We ran G0W0 from r2SCAN on cubic LiTlC₄N₄ (space group P4̄3m) and found that its electron energy at the onset of rapid impact ionization from G0W0 is 11.51 eV, its one-shot GW band gap adopted for the impact-ionization rate calculation is 9.98 eV, its G0W0 onset energy for rapid impact ionization by hot holes is 15.4 eV and its one-shot GW lifetime of electrons 15 eV above the bottom of the conduction band is 2.42 fs. When monoclinic SnSe₂ (space group P2₁/c) is calculated with r2SCAN+rVV10, the theoretical bandgap energy is 1.78 eV. In the lab, SnSe2 (phase not stated) shows a band gap of 1.0 eV (indirect, bulk). When orthorhombic Ta₂SrO₆ (space group Pnma) is calculated with r2SCAN, the shear modulus is 82 GPa and the modulus of elasticity in tension is 205 GPa. When triclinic Ti₂Sc₂O₇ (space group P1̄) is calculated with r2SCANh, the ΔHf is -3.58 eV per atom. We ran perturbation theory (r2SCAN) on orthorhombic NbI₂Cl₂ (space group Immm) (temperature: 900, bands: hse06, carriers: holes, doping: 19) and found that its electronic contribution to the dielectric constant as entered in AMSET is 5.9. We ran HSE06 on GeO2 (space group I-42d) and found that its aa component of the lattice thermal conductivity tensor at 300 K (phonon Boltzmann equation, DFT-HSE06) is 11.19 W/m-K, its BTE-calculated LTC along the b axis at 300 K using HSE06 is 11.19 W/m-K, its c-axis lattice thermal conductivity at 300 K from the Boltzmann transport equation with HSE06 is 8.05 W/m-K, its MFP below which phonons contribute 50% of κ_lat at 300 K (HSE06, BTE) is 22.5 nm, its average lattice thermal conductivity without isotope scattering at 300 K from the Boltzmann transport equation using HSE06 is 10.27 W/m-K and its τ_4ph⁻¹/τ_tot⁻¹ for heat-carrying phonons at T = 300 K (HSE06, Boltzmann equation) is 42.9 %. As measured, GeO2 (P42/mnm) has a thermal conductivity of 52.9 W/(m K) (film, 1100 nm, along c, 300 K, time-domain thermoreflectance). When the tetragonal Ta₂Si (103) surface (space group I4/mcm) is calculated with r2SCAN, the γ_surf is 2.88 J m-2. We ran r2SCAN on the (11-24) surface of HfVB4 (space group P6/mmm) and found that its work function Φ is 4.26 eV. When cubic ZnBa₂TeO₆ (space group Fm3̄m) is calculated with r2SCAN, the ΔHf is -2.22 eV per atom. We ran HSE06 on LaCoN3 (space group C2/m) and found that its κL along the highest-κL direction (BTE, HSE06, 300 K) is 3.41 W/m-K. We ran r2SCAN+rVV10 on Fe5GeB2 (space group I4/mcm) and found that its site magnetic moment (max.) is 2.62 Bohr magnetons, its saturation magnetization is 1.67 T, its absolute value of the spin polarization at EF is 42 % and its energy gain of the FM state over the most stable alternative spin configuration is 24 meV per magnetic atom. We ran AMSET without the carriers' screening of phonons (r2SCAN's bands fitted to HSE06's, with spin-orbit coupling) on tetragonal AlGaCu₂Te₄ (space group I4̄) and found that its p-type carrier mobility at 600 K computed with AMSET is 91 cm²/Vs, its (S²σ)_max for hole doping (AMSET, T = 600 K) is 26.4 μW/(cm K²), its Seebeck coefficient calculated with AMSET at 600 K and a hole concentration of 10¹⁹ cm⁻³ is 358 μV K⁻¹, its peak p-type ZT at 600 K with an assumed lattice thermal conductivity is 0.89, its μh (AMSET, 600 K, second-best axis) is 88 cm²/Vs and its intrinsic hole–polar-phonon scattering rate at 600 K is 36.4 per ps. When AgCuCdSiTe4 (space group I-4) is calculated with HSE06, the theoretical Eg^dir is 1.17 eV. We ran r2SCAN on Mg3Ag5 (space group Cmmm) and found that its ΔHf is -0.16 eV per atom. When monoclinic Ti₅O (space group C2/m) (spin-orbit: if heavy) is calculated with r2SCAN, the logarithmic average phonon frequency ω_log in r2SCAN, including any spin-orbit correction is 22.7 meV, the London penetration depth λL in the clean limit is 95 nm, the coherence length ξ of the defect-free superconductor from r2SCAN, with any correction for spin-orbit interaction is 485 nm and the product λ⟨ω²⟩ of EPC constant and mean square phonon frequency in r2SCAN, with any SOC correction is 285 meV². We ran r2SCAN on monoclinic CdAg₂SiTeSe₃ (space group Cm) and found that its electron-phonon coupling strength calculated with r2SCAN at a hole concentration of 0.1 per atom is 0.35, its ω_log (r2SCAN, 0.1 holes/atom) is 6.5 meV, its Tc (anisotropic, r2SCAN, 0.1 holes/atom) is 0.1 K and its r2SCAN superconducting transition temperature at a doping of 0.1 holes per atom is 0.1 K. When Co4Ga3Ge (space group Im-3m) is calculated with r2SCAN, the ΔHf is -0.12 eV per atom. When MgV2O6 (space group C2/c) is calculated with r2SCAN+U, the static relative permittivity is 8.3. We ran HSE06 on cubic Ta₂ZrO₇ (space group Pa3̄) and found that its theoretical bandgap energy is 5.61 eV. We ran r2SCAN on B2 ZnSc (space group Pm3̄m) (substrate: sapphire(0001)) and found that its lattice-mismatch strain for the best simple fit to an α-Al2O3(0001) substrate is 1.0 %, its epitaxial strain on sapphire(0001) (best symmetry-preserving lattice match) is 1.0 %, its lattice-mismatch strain for the best simple, symmetry-conserving fit to an α-Al2O3(0001) substrate is 1 % and its minimal coincident interface area (MCIA) with sapphire(0001) within 2% strain is 20 Å². When lacunar spinel Nb₄GaS₈ is calculated with r2SCAN, the width of the hyperbolic energy window is 0.00 eV, the chroma is 2, the CIE L* is 66, the a* value is -2, the b* color value (+ yellow, − blue) is 0.0 and the plasma energy (minimum over polarisation directions) is 1.39 eV. When rhombohedral CuGeAsTe (space group R3m) is calculated with Boltzmann equation in the hybrid HSE06 (remark: without scattering by electrons; metallic, and in good metals electrons carry most of the heat; the lattice part leaves out scattering by electrons, so may be too high), the charge-carrier thermal conductivity LσT at 300 K calculated with r²SCAN is 15.00 W/m-K, the max/min LTC anisotropy at 300 K (DFT-HSE06 + BTE) is 1.22, the lattice thermal conductivity along the least conductive direction at 300 K (BTE, HSE06) is 10.53 W/m-K and the κl,avg (HSE06, T = 300 K) is 12.0 W/m-K. We ran r2SCAN on La3N2Se (space group P-3m1) and found that its ΔHf is -1.78 eV per atom. We ran r2SCAN on monoclinic CuNiZr₂ (space group P2₁/m) and found that its net magnetic moment μ is 0.00 μB/atom. When LiPd5 (space group C2/m) is calculated with r2SCAN, with independent particles, the k_film(248 nm) is 2.11 and the n_film(248 nm) is 1.23. When tetragonal Hf₃Ba₄O₁₀ (space group I4/mmm) is calculated with r2SCAN, the lattice contribution to the thermal conductivity at 300 K, maximized over direction (Boltzmann equation, r2SCAN functional) is 5.36 W/m-K. When rhombohedral IrFe₃Sc₂ (space group R3̄m) is calculated with r2SCAN+DMFT at 600 K with a fixed double counting, the DMFT luminous transmittance of a 10 nm thick metallic film is 21 %, the band gap in the paramagnetic state (DMFT optics) is 0.0 eV, the optical spectral weight ratio SW_DMFT/SW_band (0.5 eV cutoff) is 100 %, the absorption coefficient at a wavelength of 5000 nm from dynamical mean-field theory is 26.7 per μm, the R(5000 nm) from DMFT is 83 % and the DMFT solar absorptance of a flat surface is 34.7 %. We ran PBEsol on B3 BeTe (temperature: 300) and found that its phonon thermal conductivity κph in the best heat-conducting direction at 300 K (Boltzmann transport, PBEsol functional) is 84.52 W/m-K, its PBEsol-BTE mean phonon thermal conductivity at 300 K neglecting phonon-isotope scattering is 173.25 W/m-K, its 4ph share of the total scattering rate of heat-carrying phonons in a PBEsol phonon BTE calculation at 300 K is 12.9 %, its Λ50 (PBEsol phonon BTE, 300 K) is 196.2 nm, its κ_lat (a axis, 300 K, PBEsol BTE) is 84.52 W/m-K and its κL along b at 300 K (BTE, PBEsol) is 84.52 W/m-K. We ran Boltzmann equation in the hybrid HSE06 on monoclinic BiBO₃ (space group P2₁/c) and found that its off-diagonal share of the lattice thermal conductivity at 300 K in an HSE06 BTE calculation is 17.69 %, its max/min LTC anisotropy at 300 K (DFT-HSE06 + BTE) is 1.39, its lattice thermal conductivity along the least conductive direction at 300 K (BTE, HSE06) is 1.69 W/m-K, its HSE06 average phonon linewidth-to-frequency ratio at 300 K is 3.3 % and its κl,avg (HSE06, T = 300 K) is 1.99 W/m-K. When trigonal TaGeSi (space group P3₂12) is calculated with r2SCAN, the width of the hyperbolic energy window is 0.00 eV, the chroma is 4, the CIE L* is 79, the a* value is -4, the b* color value (+ yellow, − blue) is 0.0 and the plasma energy (minimum over polarisation directions) is 3.45 eV. We ran r2SCAN on hexagonal Sc₁₀Ge₃Te₃ (space group P6̄2m) and found that its mass per unit volume is 5.12 g/cc, its formation energy with respect to competing phases is 57 meV per atom, its E_coh is 4.59 eV per atom and its DOS at the Fermi level is 0.53 per eV per atom. When NaCu2Te2 (space group P-3m1) is calculated with r2SCAN, the width of the transparency window above the lowest plasmon is 0.20 eV, the width of the hyperbolic energy window is 0.34 eV, the chroma is 13, the CIE L* is 47, the a* value is 9 and the b* color value (+ yellow, − blue) is -9.